First-principles data

Q: What does CHGNet 0.3.0 (machine-learned potential) give for A15 V$_{3}$Au (-0.5% uniaxial strain along [001])?
A: The atomic volume is 14.5 Å^3/atom.
Measurements on unstrained V3Au (Pm-3m) find a volume of 15.57 Å³/atom (diffraction).

Q: What does optB88-vdW+U+SOC give for Gd$_{2}$AgZn [No. 123] (+2% biaxial strain in the (001) plane, other dimensions held)?
A: The density of electronic states g(E) within roughly 0.2 eV on either side of the Fermi level is 0.736 states/eV per atom, the largest single-site spin moment (m$_{max}$) is 6.980 μ_B and the maximum magnitude of the site-projected orbital moment is 0.005 μ_B.

Q: What does PBEsol+D3(BJ) give for wurtzite CdSe [P63mc] (+2.25% shear strain between [11-20] and [0001])?
A: The average electron effective mass is 0.07 m₀.
As measured, unstrained CdSe (wurtzite, P63mc) has an electron mass of 0.13 m_e (300 K).

Task: estimate the GW (G₀W₀@HSE06) result for BaCaAsH [No. 186].
Answer: computed minimum direct band gap 2.900 eV

Task: estimate the r²SCAN result for Ga$_{6}$As$_{3}$P$_{2}$Sb [No. 8] (+1% uniaxial strain along [001]).
Answer: lattice parameter a 6.952 Å, b-axis length 12.00 Å, lattice constant c 7.076 Å, volumetric mass density 4.937 g/cm^3, avg. NN distance r$_{NN}$ 2.426 Å and distance from arsenic to the closest atom in its first coordination shell 2.359 Å

Task: estimate the PBEsol result for TeSeO$_{4}$ [No. 46] (-4.5% biaxial strain in the (100) plane).
Answer: average electron effective mass 0.40 m₀

Q: What does LDA give for Ta$_{6}$CoC$_{3}$S$_{6}$ [No. 12]?
A: The total magnetic moment per atom is 0.05 μ_B/atom.

Q: What does r²SCAN give for In$_{2}$AlN$_{2}$As [No. 156] (+1% biaxial strain in the (0001) plane)?
A: The computed bandgap is 0.00 eV.

Q: What does r²SCAN give for Zn2Si [Fm-3m]?
A: The heat of formation is 0.11 eV/atom.

Task: estimate the PBEsol result for Au$_{2}$Cu$_{3}$NiBi$_{2}$ [No. 38] (remark: without LO-TO splitting).
Answer: maximum zone-center phonon frequency (no LO-TO splitting) 209 cm^-1

Task: estimate the PBEsol result for W2Si3C5 [Imm2] (+3% uniaxial strain along [010]) (remark: doubtful: the cells may differ in a second way, such as a distortion that only some of them made, so their differences needn't come from the stated change).
Answer: atomic volume 11.4 Å^3/atom

Task: estimate the HSE06 result for Ag$_{2}$Ga$_{2}$Se$_{3}$S [No. 42] (on the lattice of In2Ga2Se3S) (remark: doubtful: the cells may differ in a second way, such as a distortion that only some of them made, so their differences needn't come from the stated change).
Answer: computed minimum direct band gap 1.617 eV

Q: What does PBEsol give for B$_{5}$PAs$_{2}$Sb$_{2}$ [No. 119]?
A: The average electron effective mass is 0.35 m₀.

Task: estimate the LDA result for NbMo$_{4}$Co [No. 216] (remark: not the ground state).
Answer: total magnetic moment per atom 0.24 μ_B/atom

Task: estimate the LDA result for Ba$_{3}$RuSb$_{2}$O$_{6}$ [No. 164] (remark: doubtful: it includes the strain energy of another functional's geometry).
Answer: heat of formation -2.02 eV/atom

Q: What does WC give for NbPt3 [Pmmn]?
A: The computed bandgap is 0.00 eV.

Task: estimate the LDA result for CaSnC2O6 [R-3].
Answer: computed minimum direct band gap 3.418 eV

Q: What does LDA give for MoW$_{2}$Se$_{3}$Te$_{3}$ [No. 156] (remark: doubtful: it includes the strain energy of another functional's geometry)?
A: The heat of formation is -0.17 eV/atom.

Task: estimate the PBEsol result for NbAu$_{7}$ [No. 225] (remark: doubtful: a missing or small moment may come from starting with too little spin, or none).
Answer: density of electronic states g(E) within roughly 0.2 eV on either side of the Fermi level 1.133 states/eV per atom

Task: estimate the r²SCAN result for NbRuCoPt [No. 47] (-1.5% biaxial strain in the (001) plane).
Answer: largest Nb–ligand distance in the first coordination shell 2.731 Å and strain perpendicular to the (001) plane 1.223 %

Q: What does HSE06 give for Li$_{2}$CuTaSe$_{2}$S$_{2}$ [No. 42]?
A: The volumetric mass density is 4.476 g/cm^3, the avg. NN distance r$_{NN}$ is 2.361 Å, the lattice parameter a is 7.799 Å, the b-axis length is 7.927 Å, the lattice constant c is 11.53 Å and the average of the 4 shortest interatomic distances from the Cu site is 2.425 Å.

Task: estimate the PET-OMat-S (machine-learned potential) result for RhNi$_{6}$AgAl$_{8}$ [No. 65].
Answer: atomic volume 12.7 Å^3/atom

Q: What does r2SCAN-L give for Pt$_{2}$Al [No. 62] (+1.5% biaxial strain in the (100) plane, other dimensions held)?
A: The density of electronic states g(E) within roughly 0.4 eV on either side of the Fermi level is 0.370 states/eV per atom.

Q: What does HSE06+BSE give for CaN6 [Fddd] (-3.6% biaxial strain in the (100) plane)?
A: The lowest direct exciton binding energy is 1.702 eV and the refractive index n at 589 nm with electron-hole interaction is 1.875.

Q: What does optB88-vdW give for half-Heusler YNiBi [No. 216] (-1% biaxial strain in the (001) plane)?
A: The ΔE vs. the undeformed cell is 2.898 meV/atom and the avg. in-plane stress (+ = tension) is -2.082 GPa.

Q: What does GFN1-xTB (tight binding) give for AlGa$_{4}$NAs$_{4}$ [No. 160]?
A: The atomic volume is 21.3 Å^3/atom.

Task: estimate the MS-B86bl result for rocksalt HfN.
Answer: atomic volume 11.5 Å^3/atom
In experiments on it, the volume is 11.53 Å³/atom (diffraction).

Task: estimate the PBEsol+D3(BJ) result for CsICl$_{6}$ [No. 148] (-4.5% biaxial strain in the (0001) plane, other dimensions held).
Answer: average electron effective mass 1.02 m₀

Q: What does PBEsol give for CoFe3PdNi3 [Imm2]?
A: The atomic volume is 11.4 Å^3/atom.

Task: estimate the r²SCAN result for TaAu5 [P4/mmm] (+1.5% uniaxial strain along [100]).
Answer: computed bandgap 0.00 eV

Task: estimate the PBEsol result for Au$_{2}$InSn [No. 160].
Answer: atomic volume 22.5 Å^3/atom

Q: What does r2SCAN+rVV10 give for C6H16CoN10O8 [P-1] (+3.6% biaxial strain in the (001) plane, other dimensions held)?
A: The computed bandgap is 1.99 eV.